According to r²SCAN, Gd1 Lu1 O3 [P3m1] has a mean electron mass of 2.24 m_e.
According to GFN1-xTB (tight binding), B2 N1 P1 [P3m1] (remark: doubtful: it relaxed to a cell whose proportions differ from the given one's by over 8%; without LO-TO splitting) has a top optical phonon of 941 cm-1.
According to MACE-MPA-0 (machine-learned potential), Cr2 Mo1 N4 W1 [P3m1] (P3m1-type order, 14% pairs of dissimilar atoms) has an energy of formation of -0.38 eV/atom.
At the PBEsol level, alpha-quartz-type CO₂ (remark: doubtful: it includes the strain energy of another functional's geometry) shows an energy relative to the P41212 structure of 83.26 meV/atom.
At the PBEsol level, Cu2 Ni1 Sn1 [F4̄3m] shows a lattice constant a of 5.968 Å, a density of 9.514 g/cm³ and a mean distance to the nearest neighbour of 2.584 Å.
At the r²SCAN level, a two-dimensional crystal of As2 Ge1 S1 Te3 (remark: doubtful) shows an ionization energy of 4.87 eV.
At the PET-OMAD-S (machine-learned potential) level, fluorite-type CoSi2 [Fm-3m] (+0.5% uniaxial strain along [111]) shows an energy relative to the unstrained cell of 0.198 meV/atom and a uniaxial stress, positive in tension of 1.171 GPa.
According to HSE06@PBE, Ge2 O8 Si1 Sn1 [C2/m] ((001) plane strained biaxially by +1%, remaining dimensions unchanged) has a calculated band gap of 3.53 eV.
According to PBE, RuRhCo2 [Cmmm] (+1.6% biaxial strain in the (001) plane, other dimensions held) has a density of states within about 0.2 eV of the Fermi level of 1.385 states/eV per atom, a mean Fermi velocity of 3.484 10⁵ m/s, a spin polarisation near the Fermi level of -6.52 % and a largest spin moment on one atom of 1.038 μB.
At the r²SCAN level, a two-dimensional crystal of I3 Sb1 shows an electron affinity of 3.93 eV.
At the optB88-vdW level, Hf1 O8 Zr3 [Cmmm] shows a hole mass (harmonic mean over directions) of 1.924 m_e.
At the PET-OMAD-S (machine-learned potential) level, Li1 Pd2 Zn1 [Fm3̄m] (remark: without LO-TO splitting) shows a top optical phonon of 398 cm-1.
According to PET-OMAD-S (machine-learned potential), Al1 As1 ((110) biaxial strain, ε = -1.5%) has an energy relative to the unstrained cell of 4.579 meV/atom and a mean in-plane stress, positive in tension of -2.126 GPa.
At the PBEsol level, Ti2Ni2AlSb [R3m] (-1.6% biaxial strain in the (0001) plane) shows a lattice constant a of 4.001 Å, a lattice constant c of 20.29 Å, a density of 6.407 g/cm³, a mean distance to the nearest neighbour of 2.434 Å, a shortest distance from Ti to its first shell of neighbours of 2.377 Å and a longest distance from Ti to its first shell of neighbours of 2.950 Å.
According to RPBE, Co7 Ge6 Ti4 [Im3̄m] has a volume of 13.5 Å³/atom.
According to MACE-MPA-0 (machine-learned potential), Hf1 N2 Ti1 [P6̄m2] (remark: without LO-TO splitting) has a top optical phonon of 597 cm-1.
According to PET-OMat-S (machine-learned potential), Mg3ZnO4 [Pm-3m] (+2% biaxial strain in the (001) plane, other dimensions held) (remark: without LO-TO splitting) has a top optical phonon of 498 cm-1.
According to LDA, NbPI [P-6m2] has a density of states within about 0.2 eV of the Fermi level of 0.932 states/eV per atom.
At the HSE06@PBE level, P2 S6 Zr1 [Fdd2] ((100) biaxial strain, ε = -2.4%) shows a calculated band gap of 3.23 eV.
At the PET-MAD-S 1.6 (machine-learned potential) level, Al1 As2 Ga2 Sb1 [Imm2] (uniaxial strain ∥ [100]: +2.25%) shows a volume of 25.2 Å³/atom.
According to PBEsol+D3(BJ), C1 Li1 [Immm] has a mean electron mass of 0.52 m_e.
At the rVV10 level, C3 Si1 Sn4 [Pmm2] (at a pressure of 2 GPa) shows a density of states within about 0.2 eV of the Fermi level of 0.347 states/eV per atom.
According to HSE06, O6 Sr2 Ti1 Zr1 [Amm2] (initial space group Cm) has a calculated smallest direct gap of 4.863 eV.
According to MACE-MPA-0 (machine-learned potential), Al1 N1 ((0001) plane strained biaxially by -1.5%, remaining dimensions unchanged) has a lowest optical phonon at the zone centre (negative if imaginary) of 221.4 cm⁻¹.
At the PET-OMAD-S+D3(BJ) (machine-learned potential) level, In1 P1 ((001) biaxial strain, ε = -1%) shows a volume of 24.5 Å³/atom. Experiment gives unstrained In1 P1 (F-43m) a volume of 25.41 Å³/atom (diffraction).
According to PBE, NiAs-type CrTe (alternating spin-up and spin-down (101̄0) planes) has a volume of 22.6 Å³/atom. In experiments on CrTe (P63/mmc), the volume is 21.31 Å³/atom (diffraction).
According to PBEsol, FePtNi2 [Pmm2] has an energy of formation of -0.11 eV/atom.
According to GFN1-xTB (tight binding), 3C-SiC [F4̄3m] has a shear modulus (Hill average) of 137.3 GPa, a Young's modulus (Hill average) of 336.7 GPa, an energy relative to the P-6m2 structure of -416.0 meV/atom, a Poisson's ratio (Hill average) of 0.226 and a Vickers hardness (empirical estimate) of 20.74 GPa. As measured, it has a shear modulus of 191 GPa (β), a Young's modulus of 480 GPa (β, single crystal, whisker), a Poisson's ratio of 0.21 (CVD, 99.9995% pure) and a microindentation hardness of 2500 kgf/mm² (β, cubic).
At the WC level, Al1 As2 Hf1 Tl1 [P4̄m2] shows a density of states within about 0.2 eV of the Fermi level of 0.680 states/eV per atom.
At the AM05 level, Fe3NiB2 [Fmm2] shows a net moment of 0.91 μB/atom.
At the r²SCAN level, B2 LuAu [Pm3̄m] ((001) biaxial strain, ε = +1%) shows a density of states within about 0.2 eV of the Fermi level of 0.462 states/eV per atom, a mean Fermi velocity of 7.738 10⁵ m/s and a mean in-plane stress, positive in tension of 0.882 GPa.
At the PBE+D3(BJ) level, BiI [Fm-3m] shows an energy of formation of 0.02 eV/atom. As measured, BiI (C2/m) has a formation enthalpy of -13.33 kcal/mol, or -0.289 eV/atom (298 K).